Calculated properties

According to EAM (force field), the (0001) surface of PbTi3 in P63/mmc (9.4 Å film) has a surface energy of 0.85 J/m2.
At the r2SCAN+D3(BJ)-ATM level, the (10-10) surface of 6H-ZnS in P63mc (7.8 Å film) shows an ionization potential of 5.35 eV. Measurements on ZnS (phase not stated) find an ionisation energy of 7.5 eV (photothreshold).
At the r2SCAN level, Hf2CO in R-3m shows a density of states within about 0.4 eV of the Fermi level of 0.257 states/eV per atom.
According to revPBE, a (11-20)-oriented surface of SiC (silicon carbide) in R3m (t_film = 7.7 Å) (remark: doubtful: it includes the strain energy of another functional's geometry) has a surface energy of 2.74 J/m2. As measured, SiC (hexagonal, P63mc) has a mean surface energy of 3 J/m².
At the HSE06@PBE level, the (11-20) Ga2CS surface in R3m (t_film = 7.0 Å) shows an ionization potential of 5.73 eV.
At the HSE06 level, alpha-gallium fluoride shows a theoretical widest gap near the Fermi level of 7.107 eV and a theoretical gap between filled and empty levels of 7.107 eV. Experiment gives it a band gap of 9.8 eV.
According to r2SCAN, a (1 1 0)-oriented surface of ZnSe (zinc selenide) (t_film = 12.0 Å) has a surface energy of 0.42 J/m2. Experimentally, it has a surface energy of 0.6 J/m² ((110) face, fracture energy, fracture experiments).
According to PBEsol+D3(BJ), the (1 1 0) chalcopyrite magnesium silicon arsenide surface in I-42d (t_film = 8.4 Å) has an electron affinity of 4.31 eV.
According to PBEsol, the (0 1 0) ZrTiSi4 surface in Amm2 (t_film = 9.0 Å) has a work function of 4.43 eV.
At the PBE level, the (110) surface of InTe in Fm-3m (11.1 Å film) shows a density of states within about 0.2 eV of the Fermi level of 0.501 states/eV per atom.
At the PBE level, Rb2LiFeF6 in P-3m1 shows a shear modulus (Hill average) of 6.06 GPa and a Young's modulus (Hill average) of 16.73 GPa.
At the PBEsol level, a neutral Si vacancy in TiSi (titanium monosilicide) in Cmmm (32 atoms per supercell) shows a density of states within about 0.4 eV of the Fermi level of 0.672 states/eV per atom.
At the MACE-MPA-0+D3(BJ) (machine-learned potential) level, a freestanding sheet of Mo4S5SeTe2 in Cm (2 layers thick) shows a cleavage energy of 0.52 J/m2.
At the PET-OMat-S (machine-learned potential) level, the (1 0 0) WGeSi surface in I4mm (t_film = 6.6 Å) shows a surface energy of 2.19 J/m2.
At the LDA level, a neutral S vacancy in Mo2STe3 in P3m1 (24 atoms per supercell) (remark: doubtful) shows a net spin moment of the cell of 0.112 μB and a largest spin moment on one atom of 0.042 μB.
At the PBE level, a Ca atom occupying a Sr lattice site in SrYCoO4 in I4mm (sublattice concentration 1/5) shows a density of states within about 0.4 eV of the Fermi level of 0.280 states/eV per atom.
According to PBE+D3(BJ), CuAlTe2 (copper aluminum ditelluride) in I-42d (remark: doubtful: it includes the strain energy of another functional's geometry) has a formation energy of -0.23 eV/atom.
According to PBE, the (100) surface of Fe2Co5 in C2/m (7.9 Å film) has a magnetic moment of 2.02 μB/atom.
According to PBE, the (0 1 0) TiMoAl6 surface in C2/m (t_film = 3.8 Å) has a work function of 4.23 eV.
According to PET-MAD-S 1.6 (machine-learned potential), PdPb4 in Ccce has a shear modulus (Hill average) of 11.84 GPa, a Young's modulus (Hill average) of 32.40 GPa, a highest zone-centre vibration of the computed cell of 121.9 cm⁻¹, a Poisson's ratio (Hill average) of 0.369, a longitudinal speed of sound in a polycrystal of 2.265 km/s and a transverse speed of sound in a polycrystal of 1.033 km/s.
According to PBEsol, a Cd atom occupying a Mn lattice site in Li3MnO2F2 in Cmmm (sublattice concentration 1/4) (remark: doubtful: the moment doesn't fit the electron count, so bands are partly filled on this k-mesh) has a net spin moment of the cell of 4.875 μB and a largest spin moment on one atom of 3.554 μB.
According to PBE, the (1 1 0) zinc-blende copper(I) chloride surface in F-43m (t_film = 7.7 Å) (remark: doubtful: the cells may differ in a second way, such as a distortion that only some of them made, so their differences needn't come from the stated change) has an ionization potential of 5.25 eV.
According to LDA, neutral In on the Ga site (site 2 of 2) in InGa2AlO6 in R3 (40 atoms per supercell) has a theoretical widest gap near the Fermi level of 2.862 eV and a theoretical gap between filled and empty levels of 2.862 eV.
According to LAK, an O atom occupying a N lattice site (next to 1 Al, 4 In and 1 Sc) in Sc3AlIn2N6 in Cm (doped with 16.7% oxygen) has a theoretical widest gap near the Fermi level of 1.865 eV and a theoretical gap between filled and empty levels of 0.000 eV.
At the LAK level, the (110) surface of HfSiTe4 in Cmc21 (11.4 Å film) shows an electron affinity of 4.15 eV.
At the PBEsol level, Te11Se in C2 shows a formation energy of 0.00 eV/atom.
At the PET-OMat-S (machine-learned potential) level, TaNb3C4 in Pm-3m shows a shear modulus (Hill average) of 159.0 GPa, a Young's modulus (Hill average) of 403.6 GPa, a highest zone-centre vibration of the computed cell of 552.9 cm⁻¹ and an energy of mixing from TaC and NbC in the Fm-3m structure of -1.692 meV/atom.
At the HSE06@PBE level, the (0 0 1) m-zirconia surface (t_film = 5.2 Å) shows a theoretical band gap of 5.91 eV. Experiment gives bulk ZrO2 (P21/c) a band gap of 5.5 eV.
According to PET-OMAD-S (machine-learned potential), a Cd atom occupying an Al lattice site (4-fold site) in PtCuAl4 in R-3m (sublattice concentration 1/16) has a substitution energy of 1.17 eV.
At the PBE level, TaMoN2 in P-6 shows a density of states within about 0.4 eV of the Fermi level of 0.508 states/eV per atom.
At the LDA level, Mn3Ge in Pm-3m shows a density of states within about 0.4 eV of the Fermi level of 1.200 states/eV per atom, a spin polarisation near the Fermi level of 48.94 % and a largest spin moment on one atom of 1.554 μB. In experiments on Mn3Ge (P63/mmc), the ordered moment is 2.5 μB (for Mn, roughly, at 100 K, by neutron diffraction, on a powder).
According to PBE, C substituting for N (next to 4 Ge) in SnGe5N8 in R-3m (1 in 16) has a substitution energy of 2.55 eV.